Calculated properties

Formula; Symmetry; Case; Method; Remark; Maximum zone-center phonon frequency (no LO-TO splitting) [cm^-1]; experiment
CdHgPCl; No. 25; +1.2% biaxial strain in the (010) plane; PBE+D3(BJ); without LO-TO splitting; 371; -
Pb2CdS2Se; No. 156; -; PET-OMAD-S (machine-learned potential); without LO-TO splitting; 227; -
CaCd2As2; No. 164; on the lattice of CaCd2Sb2; PET-OMAD-S (machine-learned potential); without LO-TO splitting; 148; -
B1 zirconium(III) nitride; -; +3% biaxial strain in the (001) plane, other dimensions held; LDA; without LO-TO splitting; 505; -
FePd; R-3m; -; MEAM (force field); without LO-TO splitting; 172; -
SbB2N3; No. 8; -; MACE-MPA-0 (machine-learned potential); without LO-TO splitting; 1019; -
Mg2PbP2; No. 115; -; PBE; without LO-TO splitting; 255; -
TaW3; Pm-3n; -; PBEsol; without LO-TO splitting; 233; -
YSc4N5; No. 166; -; PET-OMat-S (machine-learned potential); without LO-TO splitting; 617; -
anatase (titanium(IV) oxide); -; started as C2/c; PBEsol; without LO-TO splitting; 621; highest zone-centre phonon 639 cm⁻¹ (anatase, powder, Raman)
In6Te7; No. 11; -; PET-OMAD-S (machine-learned potential); without LO-TO splitting; 180; -
LiNaO; No. 129; -; PBEsol; without LO-TO splitting; 589; -
wurtzite HgTe; P63mc; -0.75% biaxial strain in the (11-20) plane; LDA; without LO-TO splitting; 144; HgTe (zinc blende, F-43m): highest zone-centre phonon 116 cm⁻¹ (film, 1.5 K, resonant Raman scattering)
PbCuHfO4; I4mm; -; MACE-MPA-0 (machine-learned potential); without LO-TO splitting; 649; -
BiSbSe3; -; two-dimensional crystal; PET-MAD-S 1.6+D3(BJ) (machine-learned potential); without LO-TO splitting; 205; -
Rb2VNbO6; No. 225; -; PET-OMAD-S (machine-learned potential); without LO-TO splitting; 789; -
rock-salt NaCl; No. 225; -; revPBE; without LO-TO splitting; 131; NaCl (Fm-3m): highest zone-centre phonon 164 cm⁻¹ (film, far-infrared transmission)
tungsten(IV) telluride; No. 160; -; LDA; without LO-TO splitting; 239; -
In2GeSiO7; No. 8; -; SevenNet-l3i5 (machine-learned potential); without LO-TO splitting; 1031; -
aluminium antimonide; No. 166; at 4 GPa; PBEsol; without LO-TO splitting; 220; AlSb (F-43m) at ambient pressure: highest zone-centre phonon 319 cm⁻¹ (infrared reststrahlen reflectivity)
PbSnSSe; No. 123; +1% uniaxial strain along [110]; PBE; without LO-TO splitting; 102; -
Nb6PbSn; No. 200; -; PET-OMAD-S (machine-learned potential); without LO-TO splitting; 199; -
TlAlPAs; No. 25; -; r²SCAN; without LO-TO splitting; 400; -
Al2PAs; No. 160; -1.5% biaxial strain in the (0001) plane; PBEsol; without LO-TO splitting; 426; -
YGa2AlN4; No. 111; -; PBEsol; without LO-TO splitting; 686; -
MoPb2; No. 180; -; LDA; without LO-TO splitting; 162; -
Ti2Cr2AlN3; No. 186; -; MACE-MPA-0 (machine-learned potential); without LO-TO splitting; 515; -
hexagonal close-packed elemental tin; -; -; optB88-vdW; without LO-TO splitting; 94; Sn (beta-Sn, body-centred tetragonal, I41/amd): highest zone-centre phonon 125.1 cm⁻¹ (300 K, Raman scattering)
zirconium(IV) oxide; No. 225; on the lattice of CeO2; LDA; without LO-TO splitting; 427; unstrained ZrO2 (monoclinic, P21/c): highest zone-centre phonon 753 cm⁻¹ (powder, Raman spectroscopy)
CuAlC2O6; No. 148; -1.5% biaxial strain in the (0001) plane; MACE-MPA-0 (machine-learned potential); without LO-TO splitting; 1370; -
YScAlN3; No. 44; -; PET-OMat-S (machine-learned potential); without LO-TO splitting; 595; -
Zr2Nb3N5; R-3m; -; PET-OMAD-S (machine-learned potential); without LO-TO splitting; 554; -